Computed values

r²SCAN+rVV10 predicts that MgNiSb (Pnma) has a formation energy of -0.39 eV/atom.
r²SCAN+U predicts that Mn<sub>2</sub>FeCl<sub>6</sub> (Pnnm) has a volume of 22.2 Å³/atom.
HSE06 gives TlCu<sub>2</sub>VS<sub>4</sub> (P2) a computed band gap of 2.00 eV.
HSE06 gives As<sub>2</sub>Te<sub>11</sub>Cl<sub>4</sub> (C2) a computed least direct gap of 1.17 eV.
r²SCAN+U predicts that Pb<sub>2</sub>MnF<sub>6</sub> (C2/m) has a computed band gap of 2.33 eV.
r²SCAN gives BaSrThHfO<sub>6</sub> (R3) a density of 7.59 g/cm³, an energy above competing phases of 82 meV/atom and a cohesive energy of 6.92 eV/atom.
r²SCAN+U predicts that Cs2FeO(PO4) (Ama2) has a computed band gap of 3.05 eV.
r²SCAN+D3 predicts that Lu<sub>2</sub>(CN<sub>2</sub>)<sub>3</sub> (P6/mmm) has a volume of 16.6 Å³/atom. In experiments on Lu2(CN2)3 (R32), the volume is 15.16 Å³/atom (293 K, diffraction).
HSE06 gives CuHf<sub>2</sub>N<sub>3</sub> (Cmcm) a computed least direct gap of 0.53 eV and a density of 9.31 g/cm³.
HSE06 gives LaAlF6 (R-3m) a formation energy of -3.99 eV/atom.
a fit to the RPA's screening (on r²SCAN's bands) predicts that Ba<sub>2</sub>LaBiO<sub>6</sub> (Fm-3m) has an inverse range of the screening of 1.35 Å⁻¹.
r²SCAN+rVV10 gives RbCuZrS<sub>3</sub> (P2<sub>1</sub>/m) a formation energy of -1.49 eV/atom.
r²SCAN gives monoclinic calcium iron molybdenum oxide (Ca₂FeMoO₆) (P2₁/c, No. 14) a magnetic moment of 0.40 μB/atom. Experimentally, it has a saturation moment per atom of 0.37 μB (monoclinic double perovskite, ceramic, SQUID magnetometry).
PBE gives Na<sub>5</sub>IO<sub>6</sub> (C2/m) (species: O2, start: crystal) an energy to give off O2 of 2.82 eV per molecule and a mass that the first step gives off as O2 of 18.9 %.
PBE predicts that LiLa<sub>3</sub>Sb<sub>2</sub>Te<sub>3</sub> (P6<sub>3</sub>/mcm) has a density of 6.69 g/cm³, an energy above competing phases of 14 meV/atom, a cohesive energy of 4.31 eV/atom and a states at Fermi level of 0.17 per eV per atom.
r²SCAN predicts that KTh<sub>2</sub>Se<sub>6</sub> (Immm) has a volume of 29.1 Å³/atom.